First-principles data

When tetragonal ThNBr (thorium nitride bromide) in P4/nmm is calculated with HSE06+D3, the calculated band gap is 3.52 eV. We ran DFT-HSE06 on Cs2SnAs2 in Ibam and found that its calculated band gap is 1.68 eV. We ran DFT-HSE06 on Li3N in R3m and found that its calculated band gap is 2.82 eV. Experiment gives Li3N (hexagonal alpha-Li3N, P6/mmm) a band gap of 2.18 eV (single crystal, optical measurement). We ran r²SCANh on (H3O)KSO4 in P21/c and found that its calculated band gap is 7.06 eV. When rhombohedral LaSc(BO₃)₂ in R-3c is calculated with DFT-r2SCAN, the calculated band gap is 5.30 eV. We ran DFT-HSE06 on monoclinic ordered FeSe₀.₅S₁.₅ in Pc and found that its calculated band gap is 1.91 eV. We ran DFT-PBE on Eu2PI in R-3m and found that its calculated band gap is 0.00 eV. When TaSiCl8 in C2/m is calculated with DFT-HSE06, the calculated band gap is 2.29 eV. We ran DFT-HSE06 on CaThF6 in Pmma and found that its calculated band gap is 8.91 eV. When PbHg3Br5 in I4/mmm is calculated with DFT-HSE06, the calculated band gap is 2.88 eV. We ran DFT-HSE06 on orthorhombic ZnTa₂S₄ in Pnnm and found that its calculated band gap is 0.55 eV. When rhombohedral BiAlO₃ is calculated with DFT-HSE06, the calculated band gap is 3.95 eV. When perovskite bismuth indate in Pna2₁ is calculated with DFT-HSE06, the calculated band gap is 4.17 eV. When tetragonal Ca₂CuFeO₃Se in P4/nmm is calculated with DFT-r2SCAN, the calculated band gap is 0.79 eV. When monoclinic ThCI₃ in C2/m is calculated with r²SCAN+rVV10, the calculated band gap is 1.51 eV. We ran r²SCAN+rVV10 on BaCuSeI in Cc and found that its calculated band gap is 1.88 eV. When monoclinic RbSbAs in C2/m is calculated with DFT-HSE06, the calculated band gap is 0.64 eV. We ran r²SCAN+rVV10 on Cd3SbI3 in Amm2 and found that its calculated band gap is 1.09 eV. We ran r²SCAN+rVV10 on K2NiPt2S4 in Fmmm and found that its calculated band gap is 0.85 eV. When RhSiTe3 in R-3 is calculated with DFT-HSE06, the calculated band gap is 0.83 eV. When orthorhombic K₂Mn₄GeTe₃ in Amm2 is calculated with DFT-HSE06, the calculated band gap is 1.43 eV. When triclinic (PCl₄)(Cl₂)(BrCl₂) in P1 is calculated with r²SCAN+D4, the calculated band gap is 2.67 eV. When SbTeI in C2/m is calculated with DFT-HSE06, the calculated band gap is 1.19 eV. Experimentally, SbTeI (phase not stated) has an optical gap of 1.28 eV (in the basal plane, E perpendicular to c). When ThIr2B3 in P6/mmm is calculated with DFT-r2SCAN, the calculated band gap is 0.00 eV.